Calculated properties

compound  space group  case  functional  remark  result  expt.
LaIrGe  I41md, tetragonal  -  SevenNet-l3i5 (machine-learned potential)  -  energy of formation -0.87 eV per atom  -
InGaNAs  Pm, monoclinic  +0.5% biaxial strain in the (001) plane  MACE-MPA-0 (machine-learned potential)  -  energy relative to the unstrained cell 0.370 meV/atom; mean in-plane stress, positive in tension 0.608 GPa  -
SnSi2CGe2  Imm2, orthorhombic  -  DFT-r2SCAN  -  volume 19.1 Å³ per atom  -
HgZnTe2  C2/m  -  r2SCAN+D3(BJ)  doubtful: it includes the strain energy of another functional's geometry  energy of formation -0.21 eV per atom  -
Fe3CoB4  Pm, monoclinic  -0.75% biaxial strain in the (001) plane  PET-OMat-S (machine-learned potential)  -  volume 7.8 Å³ per atom  -
ordered Sn0.4Ge0.2Si0.4  Imm2, orthorhombic  -  DFT (LDA)  -  density of states within about 0.2 eV of the Fermi level 0.081 states/eV per atom  -
Be3ZnO3Se  Pm  -0.75% uniaxial strain along [100]  SevenNet-0+D3(BJ) (machine-learned potential)  -  volume 11.1 Å³ per atom  -
ferrous chloride  C2/m, monoclinic  -  DFT-PBEsol  not the ground state  net moment 0.00 μB per atom  FeCl2 (R-3m): saturation moment per atom 1.467 μB (single crystal, in a saturating field, 4.2 K, saturation magnetisation above the metamagnetic transition)
LiBiTiSnO6  R3  +2.25% uniaxial strain along [11-20], other dimensions held  PET-OMat-S (machine-learned potential)  -  energy relative to the unstrained cell 3.258 meV/atom; uniaxial stress, positive in tension 3.509 GPa  -
Ti3Cu2Al  Pmmn  +2.4% uniaxial strain along [010], other dimensions held  EAM (force field)  doubtful: it relaxed to a cell whose proportions differ from the given one's by over 8%  energy relative to the unstrained cell 2.569 meV/atom; uniaxial stress, positive in tension 2.103 GPa  -
V2Mn12P7  P-6, hexagonal  -  DFT-PBE  -  energy of formation -0.52 eV per atom  -
calcium hydride bromide  P4/nmm, tetragonal  +2% biaxial strain in the (001) plane  PBE+D3  -  lowest optical phonon at the zone centre (negative if imaginary) 79.75 cm⁻¹  -